* intermetallic YFeIn5 in #123: PET-OMat-S (machine-learned potential) (remark: not the ground state) elastic constant C44 31.21 GPa, Poisson's ratio (Hill average) 0.238, longitudinal speed of sound in a polycrystal 3.468 km/s, transverse speed of sound in a polycrystal 2.034 km/s, elastic Debye temperature 235.7 K
* TiCoSi (titanium cobalt silicide) in #62: r²SCAN longest distance from Ti to its first shell of neighbours 3.226 Å
* intermetallic ScTa2Ga4 in #139: HSE06 calculated band gap 0.00 eV
* intermetallic WPtNi2Al4 in #160, [11-20] axis strained uniaxially by +1.5%: PET-OMAD-S (machine-learned potential) volume 13.3 Å³/atom
* Pb5GeSn4 in #160: r²SCAN density 7.038 g/cm³, mean distance to the nearest neighbour 2.842 Å, lattice constant a 4.719 Å, lattice constant c 58.12 Å, mean distance from the Pb site to its 4 nearest neighbours 2.913 Å
* Pb7S2Se2Te3 in R-3m: r²SCAN (remark: doubtful) electron effective mass 0.16 m_e
* HfTi3C3Si in #160, [0001] axis strained uniaxially by +1%: r²SCAN mean transverse strain -0.187 %
* Cr3Si-type Nb3Si: r²SCAN reflectance at 589 nm 57.50 %, refractive index at 589 nm 3.758, extinction coefficient at 589 nm 3.568, refractive index at 193 nm 1.895, extinction coefficient at 193 nm 2.415
* H2Ca2O3 in #164, ε = +1.6% along [11-20], all other strain components zero: HSE06 calculated band gap 5.53 eV
* Li2RaSiSe4 in #121: MS0 formation energy -1.30 eV/atom
* MgTiN2 (magnesium titanium nitride) in #122: MACE-MPA-0 (machine-learned potential) lowest optical phonon at the zone centre (negative if imaginary) 251.8 cm⁻¹
* V2Sn2S3Se5 in P3m1, spins ferromagnetic: r2SCAN+D3(BJ) density of states within about 0.4 eV of the Fermi level 0.411 states/eV per atom, spin polarisation near the Fermi level 74.08 %, largest spin moment on one atom 1.425 μB
* In3BP4 in Amm2: PBEsol formation energy 0.02 eV/atom
* Na2AlH5 (sodium aluminum hydride) in #123, (110) plane strained biaxially by +2.4%: r2SCAN+rVV10 electron effective mass 0.44 m_e
* ScPtPd2 in P4/mmm: PBEsol formation energy -0.93 eV/atom
* Ca3SrNb2O9 (calcium strontium niobium oxide) in #164: r²SCAN (remark: doubtful) hole mass (harmonic mean over directions) 1.896 m_e
* intermetallic La4PtNi2Pd in #25: HSE12s volume 24.5 Å³/atom
* Ga2Sc3N5 (gallium scandium nitride) in #12, (010) plane strained biaxially by +1%: PBEsol hole mass (harmonic mean over directions) 0.465 m_e, energy relative to the unstrained cell 2.430 meV/atom, mean in-plane stress, positive in tension 3.910 GPa
* intermetallic Co2In3 in #164: PET-OMat-S (machine-learned potential) formation energy 0.06 eV/atom
* Sr4PBiS in #107, external pressure of 1 GPa: PBEsol+D3(BJ) calculated smallest direct gap 0.475 eV
* La3Pt3InGaSn in #6, (100) plane strained biaxially by -3%: PBEsol density of states within about 0.2 eV of the Fermi level 0.575 states/eV per atom, energy relative to the unstrained cell 22.06 meV/atom, mean in-plane stress, positive in tension -5.473 GPa
* CaInAsS in #160: PBEsol electron effective mass 0.06 m_e
* Ba2CdZnO2S2 in P3m1: HSE06 calculated band gap 3.28 eV
* Sn2ZrO4 (tin zirconium oxide) in #135: r²SCAN shear modulus (Hill average) 19.26 GPa, Young's modulus (Hill average) 52.37 GPa, elastic constant C11 67.76 GPa, elastic constant C12 64.48 GPa, elastic constant C13 33.55 GPa
* intermetallic FeTi2Ga2 in #127, (001) plane strained biaxially by -1.5%: r²SCAN (remark: doubtful) energy relative to the unstrained cell 4.520 meV/atom, mean in-plane stress, positive in tension -3.041 GPa
* intermetallic TiNbWRu3 in #99: PET-MAD-S 1.6 (machine-learned potential) formation energy -0.30 eV/atom
* Mg3LaZr2 in P4/mmm: SevenNet-l3i5 (machine-learned potential) shear modulus (Hill average) 16.23 GPa, Young's modulus (Hill average) 44.28 GPa, elastic constant C11 67.91 GPa, elastic constant C12 38.64 GPa, elastic constant C13 54.21 GPa, elastic constant C33 72.22 GPa
* intermetallic Ti12FeCo3 in #12, (001) plane strained biaxially by -1%: r²SCAN density of states within about 0.4 eV of the Fermi level 1.094 states/eV per atom, energy relative to the unstrained cell 2.810 meV/atom, mean in-plane stress, positive in tension -2.472 GPa
* Mn3AsCl2Br in #6, (010) plane strained biaxially by -1.5%, remaining dimensions unchanged: PBEsol magnetic moment 2.06 μB/atom
* SrB6 (strontium boride) in #221: r²SCAN volume 10.5 Å³/atom
* NaCl-type CdSe: AM05 volume 22.5 Å³/atom [measured: CdSe (P63mc): volume 28.05 Å³/atom (diffraction)]
* Hf3Zr2N4 (hafnium zirconium nitride) in #12: MS2 density of states within about 0.2 eV of the Fermi level 0.356 states/eV per atom